Fe3Co3Si2 in R3m, -1% biaxial strain in the (0001) plane; LDA; DOS within ~0.2 eV of EF: 0.827 states/eV per atom; spin polarisation near the Fermi level: -37.33 %; maximum local spin moment: 2.460 μB; strain energy Es: 3.504 meV per atom; average in-plane stress (tensile positive): -5.362 GPa
Hf2N2O in Cmc21, No. 36; HSE06; calculated smallest direct gap: 4.578 eV
CuAgBr2 in P-4m2, No. 115; PBE; calculated bandgap energy: 0.4 eV
InGaPAs in R3m, No. 160, ε_biax = -0.5% in the (0001) plane; HSE06; calculated smallest direct gap: 0.740 eV
EuSiN2 in P3m1; SCAN; net magnetic moment μ: 1.7 Bohr magnetons per atom
PdAuAgIn in R-3m, No. 166; PBEsol (remark: doubtful: it includes the strain energy of another functional's geometry); formation energy: -0.2 eV atom⁻¹
V4Pd2AlBi in Cm, No. 8; PET-OMat-S (machine-learned potential) (remark: without LO-TO splitting); top zone-centre optical mode: 302 cm^-1
SnGe6SeTe6 in Cm, No. 8; PBE; lattice parameter a: 7.686 Å; length of lattice vector b: 4.235 Å; unit-cell edge length c: 24.49 Å; theoretical density: 5.880 g/cm³; mean nearest-neighbour distance: 2.821 Å; lattice parameter β (conventional cell): 97.69 degrees
iron digermanide in Fmmm, No. 69; PBEsol; cell volume per atom: 14 Å³/atom
sodium thiophosphate in I-42m, No. 121; PBE; theoretical density: 1.797 g/cm³; mean nearest-neighbour distance: 2.343 Å; lattice parameter a: 6.190 Å; unit-cell edge length c: 11.01 Å; ⟨d⟩ from the Na site to its 4 NNs: 2.801 Å [measured: Na3PS4 (cubic, I-43m): density = 2.2 g/cm³ (approximate value)]
Zn2GaAl3O8 in Cm, No. 8; PBE; theoretical density: 4.724 g/cm³; mean nearest-neighbour distance: 1.919 Å; lattice parameter a: 17.26 Å; length of lattice vector b: 3.108 Å; unit-cell edge length c: 5.394 Å; lattice parameter β (conventional cell): 95.96 degrees
PbSnSTe in R3m, No. 160, ε_biax = -1.5% in the (0001) plane; LDA; strain energy Es: 3.387 meV per atom; average in-plane stress (tensile positive): -1.321 GPa
PtO in P42/mmc; r²SCAN (remark: without LO-TO splitting); top zone-centre optical mode: 641 cm^-1 [measured: highest zone-centre phonon = 657 cm⁻¹ (B1g, highest of Raman-active modes only, Raman scattering)]
VNiI2F in C2/m, No. 12; PBEsol; cell volume per atom: 21 Å³/atom
SrAg4BaO4 in C2, No. 5; PBE; calculated smallest direct gap: 1.585 eV
ordered Cd0.5Zn0.5S in P3m1, No. 156, ε_biax = +3% in the (0001) plane; PBEsol; hole conductivity effective mass (directional harmonic mean): 0.369 m₀; strain energy Es: 13.03 meV per atom; average in-plane stress (tensile positive): 3.228 GPa
Ga7P3Sb4 in R3m, No. 160, +2% uniaxial deformation along [0001]; PBEsol; cell volume per atom: 25 Å³/atom
SiCO4 in Cmmm, No. 65; SevenNet-l3i5+D3(BJ) (machine-learned potential) (remark: doubtful: it relaxed to a cell whose proportions differ from the given one's by over 8%; without LO-TO splitting); top zone-centre optical mode: 1751 cm^-1
gamma-C2S in Pnma, No. 62, ε_biax = -2% in the (100) plane; PET-OMat-S (machine-learned potential); strain energy Es: 5.720 meV per atom; average in-plane stress (tensile positive): -3.334 GPa
NbNi3 in Pmmn, No. 59, ε_biax = +2.4% in the (010) plane; PBEsol; DOS within ~0.2 eV of EF: 0.654 states/eV per atom; strain energy Es: 16.93 meV per atom; average in-plane stress (tensile positive): 9.630 GPa
B2 CoGa in Pm-3m, No. 221, -0.8% uniaxial deformation along [111]; PBE; cell volume per atom: 12 Å³/atom [measured: unstrained CoGa (Pm-3m): volume = 11.92 Å³/atom (diffraction)]
WSiC2 in P3m1, No. 156, ε_biax = +1.5% in the (0001) plane; PBE; DOS within ~0.4 eV of EF: 0.338 states/eV per atom
Ge2BiSbTe5 in P1, P1 order with 67% unlike pairs; PBEsol; theoretical density: 6.751 g/cm³; mean nearest-neighbour distance: 2.855 Å; lattice parameter a: 7.329 Å; length of lattice vector b: 7.364 Å; unit-cell edge length c: 11.34 Å
WTeMoO9 in P3m1, No. 156; HSE06; calculated bandgap energy: 2.5 eV